Calculated properties

samarium iridium boride (SmIr3B) in Pm-3m / DFT-r2SCAN / volume: 15.2 Å³/atom
chalcostibite CuS2Sb, at 4.5 gigapascals / MACE-MPA-0 (machine-learned potential) / volume: 19.8 Å³/atom; vs experimental value: CuS2Sb (Pnma) at ambient pressure: volume = 20.69 Å³/atom (diffraction)
Fe-Pd compound Fe3Pd in P2/m / DFT-PBEsol / volume: 12.4 Å³/atom; vs experimental value: Fe3Pd (Pm-3m): volume = 13.91 Å³/atom (diffraction)
Ru-Ga compound RuGa2 in Fddd, -0.5% biaxial strain parallel to (001) / DFT-HSE06 / volume: 13.9 Å³/atom
Zr3Si5C8 in P3m1 / MACE-MPA-0 (machine-learned potential) / volume: 12.7 Å³/atom
lead tin selenide (PbSn4Se5) in R-3m / TM / volume: 26.9 Å³/atom
Ba4BrPTe2 in I4/mmm / DFT-r2SCAN / volume: 41.2 Å³/atom
Pt-Ni-Cu compound Pt4NiCu5 in P4/mmm, -1% biaxial strain parallel to (001) / DFT-r2SCAN / volume: 13.0 Å³/atom
BN in P-6m2, uniaxial [1-100] strain of +3% / r²SCAN+rVV10 / volume: 9.0 Å³/atom; vs experimental value: unstrained BN (F-43m): volume = 5.91 Å³/atom (diffraction)
As5SY6 in C2/m, +2% biaxial strain parallel to (001) / DFT-r2SCAN / volume: 24.7 Å³/atom
ordered In0.5Al0.5P0.25As0.75 in Cmmm / mBEEF / volume: 20.0 Å³/atom
lead tin sulfide (PbSn2S3) in P-3m1, uniaxial [1-100] strain of -2.25% / optPBE-vdW / volume: 25.9 Å³/atom